First-principles data

| formula | symmetry | functional | cell volume per atom [A^3/atom] | expt. |
|---|---|---|---|---|
| hcp rhenium | P63/mmc | WC | 15 | volume 14.71 Å³/atom (diffraction) |